Computed values

crystal, space group, system, functional, remark, calculated smallest direct gap [eV], observed
InGa3N4, Pm, -1% uniaxial strain along [010], HSE06@PBE, -, 1.913, "In0.25Ga0.75N (alloy, wurtzite, P63mc): band gap 2.71 eV (film, spectroscopic ellipsometry)"
GeBiSbS4, #160, -, DFT (LDA), -, 0.358, -
Cs2KYF6, Fm-3m, -, PBE0@PBE, -, 10.09, -
Ge3Si3N8, R3, +1.2% biaxial strain in the (10-10) plane, HSE06@PBE, -, 4.204, -
SnGeSeTe, -, sheet, WC, -, 0.730, -
ordered Ge0.25Si0.75O2, #10, -1% equibiaxial strain in (001), GW (G0W0@PBE), -, 6.346, -
AlTaO4, P-4m2, at 4.5 GPa, PBE0@PBE, -, 5.740, -
alpha-GeTe, R3m, -1.6% biaxial strain in the (11-20) plane, HSE03, -, 0.540, -
AgCuK4P2, #12, +1% equibiaxial strain in (100), DFT (r2SCAN), -, 1.480, -
open-framework silicon (Si24), #63, -, WC, -, 0.527, "smallest direct gap 1.51 eV (single crystal, optical absorption)"
BiHfBaNaO6, #216, -, DFT-PBEsol, -, 1.228, -
alpha-magnesium hydride, -, -, WC, -, 4.538, -
Al2InN3, Immm, on the lattice of Sc2InN3, HSE03, -, 2.139, -
Al2ScLaO6, #123, keeping the LaYAl2O6 lattice, hybrid DFT (HSE06), -, 4.071, -
Ga3AlN4, Pm, -3% biaxial strain in the (001) plane, PBE+D3(BJ), -, 2.721, "Ga3AlN4 (alloy, P63mc): band gap 3.95 eV (film, 106 nm, 300 K, spectroscopic ellipsometry)"
AlInO3, #155, -, HSE06@PBE, -, 4.237, -
WMo3Se5Te3, P3m1, -, hybrid DFT (HSE06), -, 0.483, -
lithium bismuthate (LiBiO3), #167, keeping the LiNbO3 lattice, PBE0@PBE, -, 3.031, unstrained LiBiO3 (Pccn): optical gap 1.7 eV (diffuse reflectance)
cadmium indium selenide (CdIn2Se4), #121, -1.2% equibiaxial strain in (001), HSE06@PBE, -, 1.494, "unstrained CdIn2Se4 (α, P-42m): smallest direct gap 1.64 eV (optical absorption)"
Ba2ZrTiO6, Fm-3m, at 20 GPa, DFT-PBE, -, 2.520, -
anatase-type zirconium dioxide, #141, +1.5% equibiaxial strain in (001), HSE06@PBE, -, 5.972, "unstrained ZrO2 (monoclinic, P21/c): smallest direct gap 5.3 eV (electron energy loss spectroscopy)"
KLuSn2O6, Amm2, at 1.5 GPa, HSE06@PBE, -, 4.100, -
rutile (titania), -, "ε_[100] = +1%, uniaxial", LDA (VWN), -, 1.818, "unstrained TiO2 (rutile, P42/mnm): smallest direct gap 3.2 eV"
wurtzite Si0.5Ge0.5, #186, "(0001) biaxial strain, ε∥ = +4.5%, ε⊥ = 0", SCAN, doubtful: the gap is so narrow that the bands may be crossed or inverted, 0.099, -